crystal  symmetry  case  experiment  method  result
BaTeO3  P21/m  -  smallest direct gap = 3.8 eV (powder, diffuse reflectance)  DFT-HSE06  calculated E<sub>g</sub>^dir 3.88 eV; D<sub>calc</sub> 5.51 g/cm³; ΔE vs. competing phases -30 meV/atom
Nb<sub>2</sub>BN  #63  -  -  DFT-PBE  calculated band gap 0.00 eV
PtCo<sub>5</sub>  #155  transition: Curie  -  PBE linear response, Monte Carlo  Curie point from linear-response theory 1471 K
CoBaO<sub>2</sub>  #152  -  -  r2SCAN+U+rVV10  site magnetic moment (max.) 2.37 Bohr magnetons; magnetization 0.00 T; energy of the lowest non-ferromagnetic order relative to the ferromagnetic state -76 meV per magnetic atom
Co<sub>2</sub>TiAs  #225  -  -  DFT-r2SCAN  formation energy per atom -0.30 eV per atom
OsZn<sub>2</sub>Li<sub>3</sub>O<sub>6</sub>  #12  -  -  DFT-r2SCAN  mean atomic volume 9.4 Å3/atom
CuOs<sub>2</sub>TaSc<sub>3</sub>  #107  -  -  DFT-r2SCAN  mean atomic volume 17.9 Å3/atom
P2H4  P21/c  -  -  r2SCAN+D4  formation energy per atom -0.01 eV per atom
CrV<sub>2</sub>LiH<sub>6</sub>  #12  -  -  DFT-r2SCAN  formation energy per atom -0.17 eV per atom
Mg<sub>2</sub>SeI<sub>2</sub>  #72  -  -  DFT-r2SCAN  formation energy per atom -1.22 eV per atom
laurionite (PbOHCl)  -  -  volume = 17.33 Å³/atom (diffraction)  r2SCAN+rVV10  mean atomic volume 17.1 Å3/atom
Hf<sub>2</sub>ThTe<sub>6</sub>  #148  -  -  r2SCAN+rVV10  net spin moment 0.00 μB per atom
Zn<sub>2</sub>MgN<sub>2</sub>  #164  -  -  DFT-HSE06  mean atomic volume 10.9 Å3/atom
Pd<sub>4</sub>NdSb<sub>12</sub>  #204  -  -  DFT-r2SCAN  bulk modulus B<sub>0</sub> 77 GPa
InZn<sub>3</sub>KO<sub>5</sub>  #160  -  -  DFT-HSE06  calculated band gap 2.85 eV
CoO<sub>2</sub>  #87  -  -  DFT-r2SCAN  modulus of rigidity 53 GPa; elastic modulus (E) 143 GPa